DFT results

InAcTe2 (P2_1/m, no. 11) was studied in r2SCANh, where its calculated direct gap Eg,dir equals 1.985 eV.

Within HISS+SOC, Ge6Se5Te (C2/m, no. 12) is found to have a calculated direct gap Eg,dir of 0.406 eV.

PtZrHfSe6 (P3m1, no. 156) was studied in HSEsol, where its calculated direct gap Eg,dir equals 1.425 eV.

ZnSe was studied in LDA, where its calculated direct gap Eg,dir equals 1.038 eV. When it is measured, the band gap is 2.7 eV (p-type).

Within HSE06, ScInN2 (P4/nmm) is found to have a calculated direct gap Eg,dir of 1.687 eV and a directionally averaged hole effective mass (harmonic mean) of 0.474 m₀.

YIn2GaN4 (P3m1) was studied in HSE06, where its calculated direct gap Eg,dir equals 1.664 eV.

Within HSE06, TaYO4 (C2/m, no. 12) is found to have a calculated direct gap Eg,dir of 6.008 eV. When TaYO4 (C2/c) is measured, the band gap is 5.0 eV (transmittance).

Within DD-RSH-CAM, AlN (P42/mnm) (at 6 GPa) is found to have a calculated direct gap Eg,dir of 6.273 eV. When AlN (F-43m) is measured, the smallest direct gap is 5.93 eV (film, spectroscopic ellipsometry).